r2SCAN+D3(BJ) run on HgZnSi2P4 (space group I-4) finished: formation energy from the elements = -0.26 eV atom⁻¹
r²SCAN run on ZnHg5Se4Te2 (space group P3m1) finished: calculated band gap Eg = 0.00 eV
PBEsol run on ZrNb2C2 (space group Immm) finished: formation energy from the elements = -0.72 eV atom⁻¹
r²SCAN run on Ti4C3 (space group R3m) finished: atomic volume = 11.6 A^3/atom
WC run on La4YSi2O12 (space group Cm) finished: calculated band gap Eg = 0.00 eV
LAK run on mercuric telluride (HgTe) (space group P63/mmc) finished: atomic volume = 31.6 A^3/atom [expt.: HgTe (F-43m): volume 33.85 Å³/atom (diffraction)]
QSGW run on β-zirconium nitride bromide finished: calculated min. direct gap = 3.837 eV
LDA run on diindium pentatelluride (In2Te5) (space group C2/m) (remark: without LO-TO splitting) finished: highest phonon wavenumber at q = 0 (without LO–TO splitting) = 200 cm^-1
optB88-vdW run on Hf3NbC4 (space group Cmmm) finished: electronic DOS in a window of about ±0.2 eV centered on the Fermi energy = 0.212 states/eV per atom
HSE03 run on Al4In3Ga (space group P4/mmm) finished: electronic DOS in a window of about ±0.2 eV centered on the Fermi energy = 0.428 states/eV per atom
PBEsol run on MgZr4Cu (space group P4/mmm) finished: atomic volume = 20.5 A^3/atom
PBEsol run on Sr3BiO (space group Pm-3m) finished: electronic DOS in a window of about ±0.2 eV centered on the Fermi energy = 0.560 states/eV per atom, G_VRH = 23.01 GPa, E_VRH = 58.29 GPa, second-order elastic constant C11 = 68.65 GPa, second-order elastic constant C12 = 28.10 GPa, second-order elastic constant C44 = 25.04 GPa